Simulation summary

compound & symmetry & system & theory & V/N [Å³/atom] & measured \\
\hline
Mg$_3$BN$_3$ & P4/mmm & - & rMS-RPBEl & 11.0 & Mg3BN3 (P63/mmc): volume = 12.46 Å³/atom (diffraction) \\
Cs$_4$Cu$_4$Te$_3$Se & Cm & - & r2SCAN & 41.1 & - \\
TaPt$_2$S$_5$Te & Cm & - & BEEF-vdW & 22.6 & - \\
SrEuAu$_2$P$_2$ & Imm2 & - & PBEsol & 21.8 & - \\
Cu3In3SeS5 & P31m & - & r2SCAN & 21.9 & - \\
PbHfO$_3$ & R3m & P = 5 GPa & PBEsol & 13.7 & PbHfO3 (Pbam) at ambient pressure: volume = 14.12 Å³/atom (diffraction) \\
CoIrGe$_2$ & Pmn2$_1$ & +2% [010] uniaxial strain & PBEsol & 14.2 & - \\
ScY$_2$AlO$_6$ & C2/m & - & PBEsol & 11.2 & - \\
NiCo$_2$Pt & P4/mmm & - & HSE06 & 12.9 & - \\
ScInAl$_2$N$_4$ & P2/m & -1% (001) biaxial strain & PBEsol & 9.9 & - \\
IrAlCu$_6$ & P4/mmm & - & r2SCAN & 12.2 & - \\
L12 Ni3Sn & Pm-3m & -0.8% uniaxial strain along [001] & HSE06 & 12.5 & unstrained Ni3Sn (Pm-3m): volume = 13.03 Å³/atom (diffraction) \\
Pb$_3$Sc$_4$O$_9$ & R$\bar{3}$ & - & r²SCAN+rVV10 & 13.7 & - \\
NbMo2Si6 & C222 & - & r2SCAN & 13.7 & - \\
HgV$_2$O$_6$ & Amm2 & - & r²SCAN+D3(BJ)-ATM & 17.4 & HgV2O6 (Pbca): volume = 11.69 Å³/atom (293 K, diffraction) \\
Mo$_2$InSn$_3$ & Fmm2 & - & PBEsol & 20.4 & - \\
PtNiSi$_4$ & R$\bar{3}$m & - & OFR2 & 14.6 & - \\
Sn$_2$HfGeP$_4$ & Cm & - & r²SCAN-L & 26.3 & - \\
TaV$_2$SiC$_4$ & P3m1 & - & PBEsol & 11.6 & - \\
ZrSn$_2$S$_4$Se$_2$ & P3m1 & P = 2 GPa & HSE06+D3(BJ) & 21.5 & - \\
In2BiSbS2 & Cm & -2% uniaxial strain along [010] & r²SCAN+D3(BJ) & 29.6 & - \\
Mg2EuAs2 & P-3m1, No. 164 & biaxially strained by -1% in the (0001) plane & CHGNet 0.3.0 (machine-learned potential) & 24.5 & - \\
CsRb$_3$Na$_2$P$_2$ & P3m1 & - & r2SCAN & 35.2 & - \\
BTe & Fmm2 & - & r²SCAN+D3(BJ) & 21.1 & - \\